crystal & space group & case & theory & remark & result & measured \\
\hline
ZnN6 & C2 & - & hybrid DFT (HSE06) & - & calculated widest gap near the Fermi level 5.258 eV; calculated gap between filled and empty levels 5.258 eV & - \\
Cd6Sn2S4TeSe3 & Fmm2 & - & DFT (r2SCAN) & - & density 6.270 g/cm³; mean distance to the nearest neighbour 2.777 Å; lattice constant a 8.078 Å; lattice constant b 11.42 Å; lattice constant c 16.13 Å; mean distance from Se to its 6 nearest neighbours 2.875 Å & - \\
Hf5Ru6Sn & Immm & Sc-on-Hf substitution (Sc_Hf) (site 2 of 3), Sc doping level: 10% & DFT (r2SCAN) & - & lattice constant a 4.548 Å; lattice constant b 6.447 Å; lattice constant c 13.66 Å; mean distance from the doped site to its 8 nearest neighbours 2.812 Å; change in volume per atom -0.401 % & - \\
Sc4O & Pm-3m & neutral Sc vacancy (14-fold site), 35-atom cell & DFT (r2SCAN) & - & density of states within about 0.4 eV of the Fermi level 1.268 states/eV per atom & - \\
NbCl2I2 & Immm & - & rVV10 & - & calculated widest gap near the Fermi level 0.871 eV; calculated gap between filled and empty levels 0.871 eV & - \\
PtCu5(001) slab & P2/m & 18.7 Å thick film & DFT (PBEsol) & - & density of states within about 0.2 eV of the Fermi level 0.365 states/eV per atom & - \\
2H-tin(IV) sulfide & - & - & r2SCAN+D3(BJ) & - & lattice constant a 3.658 Å; lattice constant c 5.945 Å; density 4.406 g/cm³; mean distance to the nearest neighbour 2.569 Å; mean distance from Sn to its 6 nearest neighbours 2.569 Å & a = 3.65, c = 5.88 Å (hexagonal), density = 4.5 g/cm³ (hexagonal) \\
ordered In0.6Ga0.4P0.2Sb0.8(010) slab & Imm2 & 8.8 Å thick film & DFT (r2SCAN) & - & electron affinity 4.3 eV & - \\
Pt4CuAl3(100) slab & Fmmm & 9.9 Å thick film & SG4 & - & work function 4.8 eV & - \\
Ag4Al5 & I4/mmm & - & PET-OMat-S (machine-learned potential) & - & volume 17 Å³ per atom & - \\
Ca2AuN & Cmcm & - & DFT (r2SCAN) & - & calculated band gap 0.0 eV & - \\
Ti5In3 & Cmmm & - & HSE12s & - & density of states within about 0.4 eV of the Fermi level 0.787 states/eV per atom & - \\
V2FePt3 & Cmmm & - & PET-OMat-S (machine-learned potential) & not the ground state & volume 14 Å³ per atom & - \\
CdSn3Se4 & R-3m & - & DFT (r2SCAN) & doubtful: the gap is so narrow that the bands may be crossed or inverted & calculated band gap 0.0 eV & - \\
MgGa2Se2Te2 & P1 & - & DFT (PBEsol) & - & elastic Debye temperature 201.7 K & - \\
Sr2SnSb2(100) slab & P4/mbm & 4.1 Å thick film & DFT (r2SCAN) & - & mean distance to the nearest neighbour 3.190 Å; distance between the film's outermost nuclei 2.354 Å; shortest distance between two atoms 2.829 Å & - \\
moly disilicide(001) slab & Pnma & 8.4 Å thick film & DFT (LDA) & - & density of states within about 0.2 eV of the Fermi level 0.266 states/eV per atom & - \\
NaLi2CrO4(100) slab & I-42m & 7.5 Å thick film & DFT (PBEsol) & - & surface energy 0.7 J/m² & - \\
Pb2SnMgTe4 & P-1 & - & hybrid DFT (HSE06) & - & volume 32 Å³ per atom & - \\
Hf4CN2 & I-4m2 & Cl-on-N substitution (Cl_N) (site 1 of 2), on 1 of 10 sublattice sites & DFT (r2SCAN) & - & lattice constant a 4.574 Å; lattice constant c 9.254 Å; mean distance from the doped site to its 6 nearest neighbours 2.488 Å; change in volume per atom 2.705 % & - \\
Ni6AuCu2Sn3 & I4/mmm & - & hybrid DFT (HSE06) & - & density of states within about 0.4 eV of the Fermi level 0.370 states/eV per atom & - \\
ordered Mg2.5Zn0.5In & C2/m & neutral In antisite on the Mg site (In_Mg) (next to 4 In, 6 Mg and 2 Zn), 32-atom supercell & DFT (r2SCAN) & - & mean outward shift of the defect site's first shell of neighbours 0.030 Å; largest shift of a host atom 0.129 Å & - \\
Ni2AuSn & I4/mmm & - & DFT (PBEsol) & - & lowest optical phonon at the zone centre (negative if imaginary) 40.79 cm⁻¹ & - \\
rhombohedral lanthanum gallium oxide & - & - & hybrid DFT (HSE06) & - & lattice constant a 5.530 Å; lattice constant c 13.33 Å & a = 5.543, c = 13.433 Å (diffraction) \\
AuAg4Al & Cmmm & (010) surface, 12.5 Å film & MS0 & doubtful: it includes the strain energy of another functional's geometry & surface energy 1.0 J/m² & - \\
Sr2CdO3 & P-3m1 & (10-10) surface, 6.1 Å film & DFT (r2SCAN) & doubtful: the cells may differ in a second way, such as a distortion that only some of them made, so their differences needn't come from the stated change & electron affinity 2.5 eV & - \\
Ta2VO6 & P42/mnm & Pt-on-Ta substitution (Pt_Ta), on 1 of 8 sublattice sites & r2SCAN+rVV10 & not the ground state; doubtful: the moment doesn't fit the electron count, so bands are partly filled on this k-mesh & net spin moment of the cell 10.33 μB; largest spin moment on one atom 2.019 μB & - \\
TaMnPt2 & I4/mmm & (100) surface, 3.9 Å film & PBEsol+SOC & - & net moment 1.0 μB per atom & - \\
CrPd5Au6(001) slab & Immm & 6.0 Å thick film & DFT (r2SCAN) & not the ground state & density of states within about 0.2 eV of the Fermi level 0.752 states/eV per atom; spin polarisation near the Fermi level 36.17 %; largest spin moment on one atom 3.687 μB & - \\
MoVS3Se & Pm & two-dimensional crystal, 2-layer-thick film & r2SCAN+D3(BJ)-ATM & - & density of states within about 0.2 eV of the Fermi level 0.527 states/eV per atom & - \\
CaSn2Te3 & P-3m1 & - & DFT (PBEsol) & - & calculated band gap 0.5 eV & - \\
BaMg2O3(100) slab & Immm & 5.3 Å thick film & DFT (r2SCAN) & - & surface energy 1.4 J/m² & - \\